- SrGeH6 [Fm-3m]: PBEsol+D3(BJ)-ATM theoretical energy gap 1.00 eV
- GaBN2 [P3m1]: DD-PBE0 theoretical energy gap 4.92 eV
- Sc5InGaN7 [R3m]: DFT-LDA theoretical energy gap 0.25 eV
- WTi2S2Se4 [P3m1], on the lattice of WMo2S2Se4: HSE06+D3(BJ) theoretical energy gap 0.40 eV
- CaGeO3 wollastonite [P-1]: HSE theoretical energy gap 5.38 eV
- TiV5W2 [I4/mmm]: DFT-LDA theoretical energy gap 0.00 eV
- Zr2NbB4 [Immm]: HSE theoretical energy gap 0.00 eV
- Sc3CoRh2Pt6 [C2/m], biaxially strained by -3.6% in the (001) plane, cell otherwise fixed: r²SCAN theoretical energy gap 0.00 eV
- Sr3Au6Zn3AlGa2 [F222], (010)-plane biaxial strain: -0.5%: r²SCAN theoretical energy gap 0.00 eV
- Rb2LaReN4 [I-4]: HSEsol theoretical energy gap 2.75 eV
- RbKCu2C4 [P-4m2], under an applied pressure of 2 GPa: HSE theoretical energy gap 3.06 eV
- TiNi3 [Fm-3m]: DFT-LDA theoretical energy gap 0.00 eV
- SrAl2O4 [Ama2]: r²SCAN theoretical energy gap 4.50 eV [expt.: SrAl2O4 (P21): optical gap = 6.5 eV (onset of fundamental absorption in VUV spectra)]
- Ca2MgMoO6 [P-1], on the lattice of Sr2MgMoO6: r²SCAN theoretical energy gap 2.66 eV
- HfZrNi2Si4 [P4mm]: HSE theoretical energy gap 0.00 eV
- ErSeI [Pmmn]: HSE06+D3(BJ) (remark: not the ground state; doubtful) theoretical energy gap 2.84 eV
- SrLa2SnO6 [R-3]: GW (G₀W₀@HSE06) theoretical energy gap 5.88 eV
- ScF3 [Pm-3m]: GW (G₀W₀@PBE) theoretical energy gap 11.10 eV
- GeSn2Zn3O6 [P4mm], at 3 GPa: HSE theoretical energy gap 2.17 eV
- ZrTaGeSn [P3m1]: AM05 theoretical energy gap 0.00 eV
- Zr3NbAl2C2 [P3m1]: HSE theoretical energy gap 0.00 eV
- Ga2B3N5 [Cm]: GW (G₀W₀@r2SCAN) theoretical energy gap 4.27 eV
- Ti3FeTe6 [R-3]: PBEsol+SOC theoretical energy gap 0.00 eV
- La2Co2Pb [R-3m], at the lattice parameters of La2Co2Ge: rev-vdW-DF2 theoretical energy gap 0.00 eV